First-principles data

Measurements on MgZnO2 (alloy, P63mc) find a band gap of 4.5 eV (film). Within DFT-PBE, the magnesium zinc oxide MgZnO2 in P3m1, #156 (under biaxial strain of +3.6% in the (0001) plane, other dimensions fixed) is found to have a calculated minimum vertical band gap of 1.564 eV.

Experiment gives unstrained BaF2 (fluorite, Fm-3m) a band gap of 10.59 eV (low temperature). frankdicksonite (barium difluoride) ((110)-plane biaxial strain: -3%) was studied in GW (G₀W₀@PBE), where its calculated VBM–CBM gap equals 9.5 eV.

Within r2SCAN+rVV10, VPt2Se4Te2 in P-3m1 is found to have a total magnetic moment per atom of 0.2 μ_B/atom.

Within PET-OMAD-S+D3(BJ) (machine-learned potential), CuInW2O8 in P2 (+1% uniaxial strain along [001]) is found to have an E_strain of 0.622 meV atom⁻¹ and a uniaxial normal stress (compression negative) of 1.742 GPa.

Within LAK, SbVAs2Cl2 in P-6m2, #187 (remark: doubtful) is found to have a near-Fermi-level density of states (DOS, window half-width ≈ 0.2 eV) of 0.232 states/eV per atom and a spin polarization near the Fermi level of 47.82 %.

Within DFT-PBEsol, the titanium ruthenium oxide TiRuO3 in R3c, #161 (+2% uniaxial deformation along [0001], cell otherwise fixed) is found to have an E_strain of 4.787 meV atom⁻¹ and a uniaxial normal stress (compression negative) of 7.885 GPa.

Within DFT-PBE, the tungsten tantalum nitride WTa3N2 in Imm2, #44 is found to have a near-Fermi-level density of states (DOS, window half-width ≈ 0.2 eV) of 0.404 states/eV per atom.

Within r2SCAN+rVV10, GeZr4O10 in I4/mmm (at 4 GPa) is found to have a cell volume per atom of 10 A^3/atom.

Within DFT (LDA), the lutetium yttrium oxide LuYO3 in P3m1, #156 is found to have a bulk elastic modulus of 173 GPa.

PdReTe4 in P-3m1 (at 6 GPa) was studied in rev-vdW-DF2, where its near-Fermi-level density of states (DOS, window half-width ≈ 0.2 eV) equals 0.881 states/eV per atom.

the lead ruthenium niobium oxide Pb2RuNbO6 in P4/mmm, #123 was studied in DFT-r2SCAN, where its near-Fermi-level density of states (DOS, window half-width ≈ 0.2 eV) equals 0.222 states/eV per atom, its spin polarization near the Fermi level equals -83.87 % and its largest single-site spin moment (m_max) equals 0.845 Bohr magnetons.

intermetallic Ga2Sn in P6_3/mmc, #194 was studied in DFT-PBEsol, where its direction-averaged Drude plasma frequency equals 9.202 eV, its Drude ħω_p (c-axis component) equals 9.655 eV, its directionally averaged resistivity–mean free path product equals 7.653 10⁻¹⁶ Ω m², its bulk resistivity × MFP, basal plane equals 8.057 10⁻¹⁶ Ω m² and its ρ × λ parallel to the c axis equals 6.954 10⁻¹⁶ Ω m².

Within DFT-PBE, intermetallic Pt2CuAl in P4/mmm, #123 is found to have a bulk resistivity × MFP, basal plane of 25.88 10⁻¹⁶ Ω m² and a ρ × λ parallel to the c axis of 16.46 10⁻¹⁶ Ω m².

When unstrained ZnTe (sphalerite, F-43m) is measured, the density is 5645 kg/m³. When unstrained ZnTe (wurtzite, P63mc) is measured, a = 4.31, c = 7.09 Å (298 K). Within DFT-PBE, wurtzite zinc telluride ((0001)-plane biaxial strain: +0.8%) is found to have a unit cell dimension a of 4.395 Å, a cell parameter along the c axis of 7.146 Å, a crystallographic density Dx of 5.362 g/cm3, an average nearest-neighbor distance ⟨dNN⟩ of 2.684 Å, a minimum distance from Zn to its nearest neighbors of 2.684 Å and a longest Zn–X distance (X = first-shell neighbor) of 2.689 Å.

Measurements on ZnSe (F-43m) find a volume of 22.55 Å³/atom (diffraction). cubic zinc(II) selenide was studied in DFT-r2SCAN, where its cell volume per atom equals 23 A^3/atom.

Within rSCAN, the platinum cobalt boride Pt2Co21B6 in Fm-3m, #225 (remark: doubtful) is found to have a cell volume per atom of 10 A^3/atom.